Calculated properties

In experiments on Hf2PbC (P63/mmc), a = 3.358 Å (powder). DFT-r2SCAN predicts that Hf2PbC (P63/mmc) has a length of lattice vector a of 3.369 Å and a lattice parameter c of 14.598 Å.